Calculated properties

We ran PBE on the (100) facet of LiSe (Fm-3m) and found that its surface energy is 0.2 J/m2.
We ran r2SCAN on the (210) facet of Y2RuAl (Fm-3m) and found that its work function Φ is 3.0 eV.
We ran r2SCAN on Ba3Ir2Ga (P63/mmc) and found that its calculated E_gap is 0.0 eV.
We ran r2SCAN on LaTbAl4 (F-43m) and found that its formation energy per atom is -0.5 eV per atom.
We ran r2SCAN on antifluorite Be2B (Fm-3m) and found that its formation energy per atom is 0.1 eV per atom. Experimentally, Be2B (Fm-3m) has a formation enthalpy of -16.7 kcal/mol (298 K).
When MgO: MgO with 1 B and 1 N added, and 2 Mg and 1 O removed, in charge state −2, structure 8a11b3 is calculated with r2SCAN, the relative energy (starting structure = 0) is -0.99 eV.
We ran r2SCAN on Sr2BiGaO6 (P21/c) and found that its ε_elec from r2SCAN is 5.12.
We ran PBE on Cu3Au-type TiPt3 and found that its net spin moment is 0.0 Bohr magnetons per atom.
We ran r2SCAN on Heusler Cu2TiIn and found that its mean atomic volume is 15 Å^3/atom. Measurements on Cu2TiIn (Fm-3m) find a volume of 15.05 Å³/atom (diffraction).
When NbAsS2 (R-3m) is calculated with r2SCAN+rVV10, the net spin moment is 0.0 Bohr magnetons per atom.
We ran our DFT code (PBEsol) on SiC: 4H-SiC with 2 C and 1 O added, and 1 Si removed, in charge state −1, structure 275f29 and found that its relative energy (starting structure = 0) is -13.81 eV.
When La3Si (I4/mmm) is calculated with PBE, the calculated E_gap is 0.0 eV.
When GdPdSb (P63mc) is calculated with r2SCAN, the mean atomic volume is 23 Å^3/atom.
When ZnIn2Ga2O7 (P63mc) is calculated with r2SCAN, the shear modulus G is 71 GPa and the modulus of elasticity is 188 GPa.
We ran r2SCAN on LaTi3PbBi3 (Fmmm) and found that its formation energy per atom is -0.5 eV per atom.
We ran our DFT code (LDA, rigid bands) on H|Si2|CH3 at +0.5% strain with 8×10¹² electrons per cm² and found that its Stark-induced change in the band gap is -9 meV, its VG is 1.33 V and its capacitive equivalent thickness is 1.72 nm.
We ran r2SCAN+rVV10 on BiTe3 (C2) and found that its formation energy per atom is -0.1 eV per atom.
When TlCu3S2 (P-3m1) is calculated with HSE06, the calculated E_gap is 1.6 eV.
We ran r2SCAN+rVV10 on AgGeSb2Te5 (P3m1) and found that its theoretical density is 6.69 g/cm³, its cohesion energy is 2.85 eV per atom and its D(EF) is 0.276 per eV per atom.
We ran r2SCAN on Ba2CuO2I (Pmmn) and found that its calculated E_gap is 2.2 eV.
When the (010) facet of IrPtGe (Pnma) is calculated with r2SCAN, the surface energy is 1.8 J/m2.
When Ag/Ag(100) at +2% strain, 285 K and 0.5 ML/s is calculated with VASP (PBE), the diffusion barrier on the terrace is 0.470 eV, the step-down diffusion barrier is 0.600 eV, the log10 of the island density in cm⁻² is 12.64, the bare area fraction of the seed at θ = 1 ML is 30.5 % and the fraction of atoms exchanged into the seed layer is 0.0 %.
When Si: silicon with 1 N and 2 S added, and 4 Si removed, in charge state +1, structure db3e66 is calculated with our DFT code (PBEsol), the relative energy (starting structure = 0) is -1.39 eV.
When ZnAl2O4 spinel (Fd-3m) is calculated with r2SCAN+U, scaled to measurement, the r2SCAN+U ²E → ⁴A₂ transition energy of Mn⁴⁺ is 1.84 eV.